{"compound": "AlGa3O6", "space_group": "R3", "experiment": "Al0.5Ga1.5O3 (alloy, monoclinic beta, C2/m): band gap = 5.15 eV (film, XPS energy loss onset)", "method": "HSE06@PBE", "theoretical direct gap Eg,dir [eV]": 4.849}
{"compound": "Mg3Zn2CdS3Se3", "space_group": "P31m", "method": "GGA-PBEsol", "CBM effective mass [m_e]": 0.15}
{"compound": "L12 TiPt3", "space_group": "Pm-3m", "method": "WC", "Hill-averaged Poisson ratio": 0.301, "longitudinal sound speed in the polycrystalline material [km s⁻¹]": 4.920, "vt (polycrystal) [km s⁻¹]": 2.626, "ΘD (elastic) [K]": 354.9}
{"compound": "Nb1 Sn1 Te4", "space_group": "P3m1, No. 156", "system": "biaxially strained by +0.75% in the (0001) plane", "method": "rVV10", "average DOS within approximately ±0.2 eV of the Fermi level [states/eV per atom]": 0.871, "E_strain [meV per atom]": 0.737, "average of the two in-plane principal stresses (tension taken as positive) [GPa]": 0.504}
{"compound": "F6 In1 Na1 Ni1", "space_group": "P321, No. 150", "method": "PBE+U", "magnetization M [μB per atom]": 0.22}
{"compound": "cassiterite (SnO2)", "system": "under biaxial strain of +2.4% in the (110) plane, other dimensions fixed", "experiment": "unstrained SnO2 (rutile, P42/mnm): highest zone-centre phonon = 776 cm⁻¹ (single crystal, B2g, Raman)", "method": "SevenNet-l3i5 (machine-learned potential)", "remark": "without LO-TO splitting", "highest Γ-point phonon frequency [cm⁻¹]": 678}
{"compound": "S5 Ta1 V1", "space_group": "Pm, No. 6", "method": "GGA-PBEsol", "mean radius of the first coordination shell around the sulfur site [Å]": 2.379}
{"compound": "Al1 H4 Tl1", "space_group": "I4/mcm, No. 140", "method": "r²SCAN", "theoretical direct gap Eg,dir [eV]": 0.290}